First-principles data

Formula  Symmetry  System  experimental value  Theory  Remark  Result
Al2Zr3  No. 136  (100) face, 15.2 Å thick film  -  vdW-DF2  doubtful: it includes the strain energy of another functional's geometry  surface formation energy 1.6 J m⁻²
hexagonal ZnTe  No. 186  Ge atom occupying a Te lattice site, 1 of 18 replaced  ZnTe (P63mc): band gap = 2.3 eV (nanostructure, micro-photoluminescence of single nanowires at room temperature)  r²SCAN  -  calculated widest band gap in the vicinity of the Fermi level 1.552 eV; calculated E_LUMO − E_HOMO 0.000 eV
CsAcTe2  R-3m  (11-20) surface, 9.7 Å film  -  PBEsol  -  ionization energy 4.3 eV
Ni  Fm-3m  -  volume = 10.94 Å³/atom (293 K, diffraction)  PBEsol  -  average volume per atom 10 Å^3/atom
Mg2NiIn8  P4/mmm  neutral Mg vacancy, 33-atom cell  -  r²SCAN+rVV10  -  average DOS within approximately ±0.4 eV of the Fermi level 0.392 states/eV per atom
Ni4NbTaZr2Ge8  No. 107  -  -  HSE06  doubtful: a missing or small moment may come from starting with too little spin, or none  average DOS within approximately ±0.4 eV of the Fermi level 0.495 states/eV per atom
CuScY  No. 107  (110) face, 14.1 Å thick film  -  HSE06  -  vacuum work function 3.0 eV
CuK3C4N4  No. 161  B atom occupying a C lattice site (2-fold site), 1 of 8 replaced  -  PBEsol  -  total magnetic moment per cell 1 Bohr magnetons; largest on-site spin moment 0.174 Bohr magnetons
AgBa2  No. 139  (100) face, 12.2 Å thick film  -  PBEsol  -  vacuum work function 2.7 eV
RuNb3  No. 225  neutral H at an interstitial site, 32-atom cell, chemical potentials of the pure elements  -  PET-MAD-S 1.6 (machine-learned potential)  -  E_form 0.0 eV
GaCo2W  No. 123  neutral Ga-on-W antisite, supercell of 32 atoms  -  r²SCAN  -  average DOS within approximately ±0.4 eV of the Fermi level 0.571 states/eV per atom
BaRuZnP  P4/nmm  (100) surface, 5.9 Å film  -  PBEsol  -  vacuum work function 3.3 eV